First-principles data

LC-ωPBE predicts that defect chalcopyrite HgIn2Te4 (I-4, no. 82) (on the r2SCAN+rVV10 structure) has a calculated smallest direct band-gap energy E_g,dir of 5.46 eV. In experiments on it, the band gap is 0.86 eV (defect chalcopyrite (uncertain), 298 K). BLYP predicts that molybdite (MoO3) (remark: it relaxed far from the starting structure; the highest of several in any direction) has a LO(Γ) frequency of 1004 cm^-1. r2SCAN+D3 predicts that CaZn2P2 (P-3m1) has an atomic volume of 19 Å³ per atom. Experimentally, it has a volume of 19.31 Å³/atom (diffraction). r2SCAN+rVV10 predicts that CdCl2-type CoCl2 has a cohesive energy E_coh of 3.61 eV/atom. In experiments on CoCl2 (R-3m), the cohesive energy is 3.42 eV per atom (heats of formation).